DFT results

Cu1 Li1 O2 (R-3m, rhombohedral) was studied in r2SCAN+U, where its bulk modulus equals 134 GPa. As2 Ba1 O6 (P4_132, cubic) was studied in DFT (PBEsol), where its bulk modulus equals 104 GPa. tungsten(IV) oxide (P4_2/mnm, tetragonal) was studied in r2SCAN+U, where its bulk modulus equals 260 GPa. BaMnZn2GeAs (Cmcm) was studied in r2SCAN meta-GGA, where its bulk modulus equals 52 GPa. C14H8N2Se (P2_1, monoclinic) was studied in r2SCAN+D4, where its bulk modulus equals 10 GPa. Au1 Rh1 S2 (R-3m, rhombohedral) was studied in r2SCAN meta-GGA, where its bulk modulus equals 116 GPa. Within r2SCAN meta-GGA, C4 Hf2 Ti3 (C2/m, monoclinic) is found to have a bulk modulus of 202 GPa. Within r2SCAN meta-GGA, 6H-carborundum (P6_3mc, hexagonal) is found to have a bulk modulus of 228 GPa. Experimentally, it has a bulk modulus of 226 GPa (6H polytype, single crystal, 300 K, single-crystal XRD in diamond anvil cell). Al2 As4 Cd1 Sn1 (Pmn2_1, orthorhombic) was studied in r2SCAN+rVV10, where its bulk modulus equals 67 GPa. Cr1 Nb4 S16 Ta19 (Pm, monoclinic) was studied in r2SCAN+rVV10, where its bulk modulus equals 131 GPa. Mg2 O3 V1 (P-3m1, trigonal) was studied in r2SCAN+U, where its bulk modulus equals 172 GPa. Within r2SCAN meta-GGA, Co2 Mo5 N8 (P2/m, monoclinic) is found to have a bulk modulus of 275 GPa. Within r2SCAN meta-GGA, Ge1 O6 Si2 (C2, monoclinic) is found to have a bulk modulus of 42 GPa. Within r2SCAN meta-GGA, AlRuO4 (I41md) is found to have a bulk modulus of 237 GPa. B2 Hf1 Os1 (Pnma, orthorhombic) was studied in r2SCAN meta-GGA, where its bulk modulus equals 268 GPa. Co1 Mn1 O6 Sc2 (P31m, trigonal) was studied in r2SCAN+U, where its bulk modulus equals 187 GPa. O6 Si2 Zr1 (P-31m, trigonal) was studied in r2SCAN meta-GGA, where its bulk modulus equals 267 GPa. Within r2SCAN meta-GGA, iron orthotantalate (Cm, monoclinic) is found to have a bulk modulus of 92 GPa. Within r2SCAN+U, Cu2Co3O5 (P-3m1) is found to have a bulk modulus of 177 GPa. Within r2SCAN meta-GGA, Na4 Nb1 O5 (P-1, triclinic) is found to have a bulk modulus of 63 GPa. Within DFT (PBEsol), NbVMn4 (F-43m) is found to have a bulk modulus of 269 GPa. Within r2SCAN meta-GGA, C2 Co1 Ta4 (Cmcm, orthorhombic) is found to have a bulk modulus of 268 GPa. Within r2SCAN+rVV10, ZrSe3 (P21/m) is found to have a bulk modulus of 38 GPa. Li1 Mg1 Na1 S2 (P3m1, trigonal) was studied in r2SCAN+rVV10, where its bulk modulus equals 41 GPa.